r2SCAN meta-GGA predicts that Pd4 Pr1 Zn2 (I4/mmm, No. 139) has a ΔEf of -0.6 eV per atom.
r2SCAN meta-GGA predicts that As3 Co3 Mn2 V1 (C222_1, No. 20) has a ΔEf of -0.3 eV per atom.
DFT (PBE) predicts that B2 Pr1 Rh2 (Fddd, No. 70) has a ΔEf of -0.7 eV per atom.
r2SCAN meta-GGA gives As1 Ba1 Gd1 Mn1 Te2 (Cmcm, No. 63) a ΔEf of -1.5 eV per atom.
r2SCAN meta-GGA predicts that C2 Ca1 N2 Pt1 (Imma, No. 74) has a ΔEf of -0.5 eV per atom.
r2SCAN+U gives Fe1 O1 (P3_121, No. 152) a ΔEf of -1.4 eV per atom. Measurements on Fe1 O1 (Fm-3m) find a formation enthalpy of -272 kJ/mol (powder, tabulated thermochemical value).
r2SCAN meta-GGA gives Fe5 O9 Pb2 (P-3m1, No. 164) a ΔEf of -1.5 eV per atom.
DFT (PBE) gives S4 Si1 Zn2 (I-4, No. 82) a ΔEf of -0.7 eV per atom.
r2SCAN meta-GGA predicts that B2 Lu1 Ni3 (P6/mmm, No. 191) has a ΔEf of -0.5 eV per atom.
r2SCAN+rVV10 gives Hg1 Pb1 Te2 (Pnma, No. 62) a ΔEf of -0.3 eV per atom.
DFT (PBE) gives Zr5CuAs3 (P63/mcm) a ΔEf of -0.9 eV per atom.
r2SCAN meta-GGA predicts that Au1 Ga3 Ir2 Th3 (P-62m, No. 189) has a ΔEf of -0.9 eV per atom.
DFT (PBE) gives Mn2TeO6 (Pmn21) a ΔEf of -1.3 eV per atom.
r2SCAN meta-GGA predicts that K1 Nb1 Te2 (P2_1/m, No. 11) has a ΔEf of -0.8 eV per atom.
DFT (PBE) predicts that Ca1 Li2 Sn1 (P6_3/mmc, No. 194) has a ΔEf of -0.4 eV per atom.
r2SCAN+rVV10 predicts that Cs3BiCl6 (P21/c) has a ΔEf of -1.9 eV per atom.
r2SCAN meta-GGA predicts that LiCu(CN)2 (P31m) has a ΔEf of 0.0 eV per atom.
HSEsol predicts that Ba2 O6 Sr1 W1 (R-3, No. 148) has a ΔEf of -2.9 eV per atom.
r2SCAN meta-GGA gives Mg3 P2 Pd1 (I-42d, No. 122) a ΔEf of -0.7 eV per atom.
DFT (PBE) gives Hg1 S5 Si2 (P-4, No. 81) a ΔEf of -0.5 eV per atom.
r2SCAN+rVV10 predicts that Ba1 F2 (Cmc2_1, No. 36) has a ΔEf of -4.2 eV per atom. Measurements on Ba1 F2 (Fm-3m) find a formation enthalpy of -1207.1 kJ/mol, or -4.1703 eV/atom (298 K).
r2SCAN+U predicts that BaFeO3 (C2/c) has a ΔEf of -2.1 eV per atom.
DFT (PBE) predicts that Hg2 O12 Ti5 (P-4, No. 81) has a ΔEf of -2.4 eV per atom.
r2SCAN meta-GGA predicts that Rh1 Zn2 (I4_1/amd, No. 141) has a ΔEf of -0.4 eV per atom.